Computed values

When the rubidium lead bromide Rb2PbBr4 (space group Pbca) is calculated with DD-r²SCANH with spin-orbit coupling, the computed bandgap is 3.91 eV. Experimentally, Ni3S2 (R32) has a band gap of 0 eV (a metal, no gap). When rhombohedral nickel subsulphide is calculated with DFT-r2SCAN, the computed bandgap is 0.00 eV. When Ca3Se2Te (space group Pmmn) is calculated with r²SCAN+rVV10, the computed bandgap is 1.86 eV. We ran DFT-r2SCAN on intermetallic Lu3Co34Ga33 (space group P4/m) and found that its computed bandgap is 0.00 eV. When the vanadium nitride V14N15 (space group P-6m2) is calculated with DFT-PBEsol, the computed bandgap is 0.00 eV. When Al4As6Ga3Sb (space group C2) is calculated with DFT-HSE06, the computed bandgap is 1.68 eV. When In3Se4Te3W2 (space group P-6) is calculated with r²SCAN+rVV10, the computed bandgap is 0.94 eV. When the zinc titanium oxide Zn2Ti3O8 (space group R-3m) is calculated with DFT-HSE06, the computed bandgap is 3.91 eV.